Calculated properties

- NiCuAl (space group Cmcm): r2SCAN ratio of the two largest principal plasma energies (smaller/larger) 0.79, fraction of incident solar radiation absorbed by a flat surface 34 %, T_vis (daylight, 200 nm thick film) 0.00 %, plasmonic quality factor −ε1/ε2 at 555 nm 0.61, reflectance at 555 nm 56 %, polarization contrast in reflectance at 555 nm 6 points
- KNaTe (space group Pnma): r2SCAN shear elastic modulus 11 GPa, Young's modulus (Y) 29 GPa
- ilmenite sodium metabismuthate (space group R-3): r²SCAN's bands fitted to HSE06's (with spin-orbit coupling) SOC-included HSE06 gap of the input bands 2.66 eV
- Li2SnSe3 (space group Cc): r2SCAN net magnetic moment μ 0.00 μB/atom
- ordered Hg0.2Cd0.8Te (space group R3m): r²SCAN+rVV10 E_f -0.44 eV atom⁻¹
- Sr2Au3In4 (21-30) (space group P-62m): r2SCAN E_surf 0.80 J m⁻²
- L12 Fe3Pt: r2SCAN largest local moment 3.11 μ_B, net magnetization 2.08 T, magnitude of the spin polarization at the Fermi level 77 %, energy of the lowest non-ferromagnetic order relative to the ferromagnetic state 118 meV per magnetic atom [expt.: ordered moment = 2.7 μB (for Fe), saturation moment per atom = 2.2 μB (Cu3Au (L1_2) type, ordered, extrapolated to 0 K, magnetization)]
- scheelite-type calcium wolframate, temperature: 300, mass of: W, mass: 32.1: Boltzmann equation in r²SCAN, with W's mass set to 32.1 Tr(κph)/3 at room temperature from the phonon Boltzmann equation at the r2SCAN level, with one atomic species assigned a different mass 3.95 W/(m K), phonon thermal conductivity κph in the highest-κ direction at room temperature, from the Boltzmann equation with r2SCAN and a modified mass for one element 4.07 W/(m K), r2SCAN BTE phonon thermal conductivity κph in the direction of poorest heat conduction at room temperature, with one element assigned a different mass 3.71 W/(m K), r2SCAN-BTE phonon thermal conductivity anisotropy factor (highest/lowest direction) at room temperature after changing the atomic mass of one element 1.09, orientationally averaged lattice thermal conductivity κl at room temperature with monoisotopic elements and mass substitution on one species (Peierls–Boltzmann equation, r2SCAN) 3.97 W/(m K), mean relative phonon linewidth at room temperature (BTE, r2SCAN, one element's mass changed) 2.55 %